MnNbP in Pnma, No. 62, transition: Néel
functional: r2SCAN fit to orders, Monte Carlo
remark: from a model that lacks a coupling along its rows
Néel temperature by the fit to orders: 736 K
measured: Néel temperature 233 K

iron(II) oxide in C2/c, No. 15, transition: Néel
functional: r2SCAN+U fit to orders, Monte Carlo
remark: from a model that lacks a coupling along its rows
Néel temperature by the fit to orders: 258 K
measured: FeO (Fm-3m): Néel temperature 188.5 K (magnetic susceptibility maximum)

double perovskite MoNiBa2O6, transition: Néel
functional: r2SCAN+U fit to orders, Monte Carlo
Néel temperature by the fit to orders: 37 K
measured: Néel temperature 64.3 K (for Ni, of the Ni moments, by neutron diffraction, on a powder)